Computed values

## Bi2Hg3S2Cl8 in C2/m
revTPSS results
lattice constant a: 13.093 Å
cell parameter along the b axis: 7.522 Å
cell length c: 9.440 Å
interaxial angle β: 117.52 °
lab value: a = 12.938, b = 7.383, c = 9.261 Å (on the paper's own axes)

## LiOH in P4/nmm, No. 129
RPBE results
remark: it relaxed far from the starting structure
lattice constant a: 3.653 Å
cell length c: 5.358 Å
lab value: a = 3.56, c = 4.34 Å (tetragonal)

## AgSbO3 in Fd-3m
B3LYP results
lattice constant a: 10.391 Å
lab value: a = 10.32 Å (pyrochlore type, X-ray powder diffraction)

## YNi₂B₂C in I4/mmm, No. 139
r²SCAN0 results
lattice constant a: 3.537 Å
cell length c: 10.111 Å
lab value: a = 3.529, c = 10.538 Å (300 K)

## Bi₄O₃(BO₃)₂ in P2₁/c, No. 14
PBE0 results
lattice constant a: 11.158 Å
cell parameter along the b axis: 6.667 Å
cell length c: 11.099 Å
interaxial angle β: 90.71 °

## β-MnS
revPBE+D3 results
remark: D3 may have made this false
lattice constant a: 5.347 Å
lab value: a = 5.611 Å (zincblende)

## dwornikite (NiSO₄·H₂O)
revTPSS results
lattice constant a: 6.769 Å
cell parameter along the b axis: 7.782 Å
cell length c: 7.433 Å
interaxial angle β: 116.54 °
lab value: a = 6.829, b = 7.605, c = 7.463 Å (monoclinic kieserite type (alpha), single crystal, 293 K, C2/c setting, single-crystal XRD, on the paper's own axes)

## B11 ZrAg
DFT (LDA) results
lattice constant a: 3.416 Å
cell length c: 6.449 Å
lab value: a = 3.468, c = 6.603 Å (diffraction)

## FeSi-type CoSi
HSE06+D3 results
lattice constant a: 4.383 Å
lab value: a = 4.438 Å (B20 (FeSi type))

## Ba₂In₂Se₅ in Pbca, No. 61
r²SCAN+rVV10 results
lattice constant a: 12.254 Å
cell parameter along the b axis: 13.684 Å
cell length c: 13.190 Å
lab value: a = 12.225, b = 13.657, c = 13.182 Å (diffraction, on the paper's own axes)

## MnNi in P4/mmm
DFT-PBE results
lattice constant a: 2.557 Å
cell length c: 3.584 Å
lab value: a = 2.6, c = 3.55 Å (L1_0, small primitive tetragonal cell)

## Li₂O in Fm3̄m, No. 225
B3LYP results
lattice constant a: 4.582 Å
lab value: a = 4.611 Å (anti-fluorite, 298 K)